WC predicts that spinel CdCr2Se4 in Fd-3m (+2% uniaxial strain along [111]) has a largest spin moment on one atom of 2.923 μB.

PBEsol+U gives ilmenite-type manganese metastannate (at 9 GPa) a largest spin moment on one atom of 4.607 μB.

PBE+U predicts that MgCr2F10 in C2 has a largest spin moment on one atom of 2.020 μB.

PBEsol gives EuCo2Al9 in No. 191 (at 5 GPa) a largest spin moment on one atom of 6.724 μB.

PBE predicts that Sr3NiIrO6 in No. 167 has a largest spin moment on one atom of 1.322 μB. In the lab, it shows an ordered moment of 1.5 μB (rhombohedral chain structure (K4CdCl6-type), for Ni, 2 K, neutron powder diffraction).

PBEsol predicts that MnPb3Se2Te2 in No. 6 (remark: not the ground state) has a largest spin moment on one atom of 4.148 μB.

r2SCAN gives V2BiO6 in No. 136 a largest spin moment on one atom of 0.780 μB.

PBEsol gives Ba2VNbO6 in No. 123 (-0.75% [001] uniaxial strain) (remark: doubtful) a largest spin moment on one atom of 1.338 μB.

PBE predicts that V7Cr2Ni6 in P2/m has a largest spin moment on one atom of 0.000 μB.

PBE predicts that lacunar spinel Mo4GaSe8 has a largest spin moment on one atom of 0.000 μB.

LDA predicts that VMoSTe3 in No. 156 has a largest spin moment on one atom of 0.764 μB.

PBE+U gives Ca3Gd2In2Sb6 in No. 55 a largest spin moment on one atom of 6.940 μB.